Computed values

Al₃Ga₃NAs₅ (space group Pmm2, orthorhombic), +1.6% (001) biaxial strain / MACE-MPA-0 (machine-learned potential) / E_strained − E_unstrained 2.844 meV/atom / average in-plane stress (tensile positive) 1.330 GPa
Ga2ScInO6 (space group R3), -3% biaxial strain in the (0001) plane / r2SCAN meta-GGA / calculated lowest direct bandgap 3.860 eV
In₃Sc₄N₇ (space group C2/m, monoclinic), uniaxially strained by +1% along [010] / HSE06 hybrid DFT / calculated lowest direct bandgap 2.856 eV
SnHgZnO3 (space group Cm), at 8 GPa / PET-OMat-S (machine-learned potential) / atomic volume 13.4 Å³ per atom
Nb₆SiC₂N₃ (space group Amm2, orthorhombic), uniaxially strained by -0.8% along [001] / DFT (PBE) / calculated E_g 0.00 eV
PbGeH8 (space group Amm2) / PET-OMAD-S (machine-learned potential) (remark: doubtful: it includes the strain energy of another functional's geometry) / formation energy per atom 0.22 eV per atom
AlScLu₂O₆ (space group I4/m, tetragonal), under 16 GPa pressure / DFT (PBE) (remark: doubtful) / direction-averaged hole mass m_h (harmonic mean) 1.286 m_e
V₄TiC₃ (space group P6₃/mmc, hexagonal), under 5 GPa pressure / r2SCAN meta-GGA / density of electronic states g(E) within roughly 0.4 eV on either side of the Fermi level 0.681 states/eV per atom
ordered PbS₀.₅Se₀.₅ (space group P4/nmm, tetragonal), +1.5% (001) biaxial strain / r2SCAN meta-GGA / electron effective mass m* 0.17 m_e
MgAl2CGe (space group P3m1) / r2SCAN meta-GGA / density of electronic states g(E) within roughly 0.2 eV on either side of the Fermi level 0.121 states/eV per atom
CoNi3Si4 (space group Pm) / DFT (PBE) / atomic volume 12.1 Å³ per atom
cobalt ditelluride (space group Pa-3, cubic) / DFT (PBE) / atomic volume 21.1 Å³ per atom; vs measured: CoTe2 (Pnnm): volume 21.60 Å³/atom (diffraction)
GeSi6C (space group Pm) / DFT (PBEsol) / calculated E_g 0.00 eV
Ni₂PtCoFe₆ (space group P4mm, tetragonal) / DFT (PBEsol) / magnetic moment per atom 1.91 Bohr magnetons per atom
CuLiCl₂ (space group R-3m, rhombohedral), under 9 GPa pressure / HSE06 hybrid DFT / calculated lowest direct bandgap 4.864 eV
Ga3NPAs (space group P3m1) / MACE-MPA-0 (machine-learned potential) / shear modulus (VRH average) 34.22 GPa / E_Hill 89.73 GPa / elastic tensor component C11 120.2 GPa / elastic tensor component C12 57.09 GPa / elastic tensor component C13 51.43 GPa / elastic tensor component C33 155.0 GPa
ordered Cd₀.₇₅Zn₀.₂₅S₀.₇₅Se₀.₂₅ (space group R3m, rhombohedral), +0.8% (10-10) biaxial strain / DFT (PBEsol) / E_strained − E_unstrained 0.856 meV/atom / average in-plane stress (tensile positive) 0.710 GPa
silver metasilicate (space group Cmcm, orthorhombic) / DFT (PBEsol) (remark: doubtful: it includes the strain energy of another functional's geometry) / formation energy per atom -1.41 eV per atom
HfZrO4 (space group Pc), at 4 GPa / HSE06@PBE / calculated lowest direct bandgap 5.906 eV
VNbMn₂O₇ (space group Ima2, orthorhombic) / PBE+U / largest single-site spin moment (m_max) 4.640 μ_B
Ba2ZrNbO6 (space group P4/mmm) / DFT (PBE) / density of electronic states g(E) within roughly 0.2 eV on either side of the Fermi level 0.214 states/eV per atom
PtSeTe, sheet, +1% biaxial strain in its plane / DFT-LDA / density of electronic states g(E) within roughly 0.2 eV on either side of the Fermi level 0.311 states/eV per atom
MnFe2Pt4Ni5 (space group Pmm2) / DFT-LDA / largest Fe–ligand distance in the first coordination shell 2.665 Å
Ni₃RuSi₈ (space group Cmmm, orthorhombic) / GFN1-xTB (tight binding) / atomic volume 15.2 Å³ per atom